Calculated properties

When Cd4CuO5 (I4/m) is calculated with DFT-r2SCAN, the volume per atom is 12.5 Å^3/atom.

When Ca2CdPBi (Cmc21) is calculated with SevenNet-l3i5 (machine-learned potential) (remark: doubtful: it relaxed to a cell whose proportions differ from the given one's by over 8%), the volume per atom is 27.4 Å^3/atom.

When AlScPt2Ga2 (P-3m1) is calculated with PET-MAD-S 1.6 (machine-learned potential), the volume per atom is 16.2 Å^3/atom.

We ran MACE-MPA-0 (machine-learned potential) on CdHg3S2Te2 (R3m) (+1% uniaxial strain along [1-100]) and found that its volume per atom is 32.1 Å^3/atom.

We ran MACE-MPA-0 (machine-learned potential) on In4Ga2N3As3 (P3m1) and found that its volume per atom is 20.3 Å^3/atom.

When Si2HCl5 (P21/c) (+2.4% uniaxial strain along [001]) is calculated with HSE06+D3, the volume per atom is 28.9 Å^3/atom.

We ran DFT-HSE06 on V2Al (Fmmm) and found that its volume per atom is 13.7 Å^3/atom.

We ran vdW-DF-C09 on In2GaAlSb4 (Amm2) (+1% biaxial strain in the (001) plane) and found that its volume per atom is 32.5 Å^3/atom.

We ran DFT-PBEsol on VTe (vanadium monotelluride) (Cmcm) ((001) plane strained biaxially by -1%) and found that its volume per atom is 20.6 Å^3/atom. As measured, unstrained VTe (P63/mmc) has a volume of 20.61 Å³/atom (diffraction).

When TiW2TaSi4 (Pmm2) is calculated with PET-OMAD-S (machine-learned potential), the volume per atom is 14.7 Å^3/atom.

When Ta2Nb9 (C2/m) (uniaxial strain ε = +1.5% along [001]) is calculated with PET-OMAD-S (machine-learned potential), the volume per atom is 17.6 Å^3/atom.

When Hf2Nb2B3 (C2/m) is calculated with DFT-r2SCAN, the volume per atom is 14.7 Å^3/atom.

We ran DFT-r2SCAN on Mg2Cd2HgTe5 (Cm) (+2% biaxial strain in the (001) plane) and found that its volume per atom is 35.2 Å^3/atom.

We ran PET-OMat-S (machine-learned potential) on Sr2AuZn2Sb3 (P63/mmc) (at 0.5 GPa) and found that its volume per atom is 28.2 Å^3/atom.

We ran DFT-PBEsol on PbCd2SnSe4 (C2) and found that its volume per atom is 24.8 Å^3/atom.

When C9H11NS3 (P1) is calculated with r²SCAN+rVV10, the volume per atom is 10.9 Å^3/atom.

We ran DFT-PBEsol on TaCo (P4/nmm) and found that its volume per atom is 13.9 Å^3/atom.

When MgIrAgIn (P-42m) is calculated with DFT-r2SCAN, the volume per atom is 17.1 Å^3/atom.

When ZrNi8 (I4/mmm) is calculated with DFT-r2SCAN, the volume per atom is 11.6 Å^3/atom.

We ran DFT-HSE06 on PtRh3Al4 (Im-3m) and found that its volume per atom is 13.4 Å^3/atom.

We ran DFT-PBEsol on AuCuFe2O4 (P-6m2) (-1.2% biaxial strain in the (0001) plane) (remark: doubtful: it relaxed to a cell whose proportions differ from the given one's by over 8%) and found that its volume per atom is 10.2 Å^3/atom.

We ran PET-MAD-S 1.6+D3(BJ) (machine-learned potential) on MgCdHg2Se4 (R3m) and found that its volume per atom is 28.2 Å^3/atom.

When LaCN2Cl (P21/m) ((001) plane strained biaxially by -1.2%) is calculated with DFT-PBEsol, the volume per atom is 15.3 Å^3/atom. Experimentally, unstrained LaCN2Cl (P21/m) has a volume of 15.92 Å³/atom (diffraction).

When HfTiRuFe (P4mm) is calculated with DFT-PBEsol, the volume per atom is 14.5 Å^3/atom.

When In6WO12 (R-3) ((11-20) plane strained biaxially by -0.75%) is calculated with DFT-HSE06, the volume per atom is 12.2 Å^3/atom. Measurements on unstrained In6WO12 (R-3) find a volume of 12.19 Å³/atom (diffraction).

We ran DFT-HSE06 on ScPb2TaO6 (I4/m) and found that its volume per atom is 13.3 Å^3/atom.

We ran PET-OMAD-S (machine-learned potential) on In5SiS4 (I4/m) and found that its volume per atom is 21.5 Å^3/atom.

We ran DFT-HSE06 on SbNO (I212121) and found that its volume per atom is 20.5 Å^3/atom.

When A15 Nb3Si (Pm-3n) (uniaxial strain ε = +0.8% along [001]) is calculated with DFT-r2SCAN, the volume per atom is 16.6 Å^3/atom. Experiment gives unstrained Nb3Si (Pm-3m) a volume of 18.79 Å³/atom (diffraction).

We ran EAM (force field) on TaAu3 (P-6m2) and found that its volume per atom is 17.5 Å^3/atom.

We ran SOGGA on TaAs2 (C2/m) and found that its volume per atom is 17.5 Å^3/atom.

When Na2OsCl6 (R-3) is calculated with optPBE-vdW, the volume per atom is 24.2 Å^3/atom.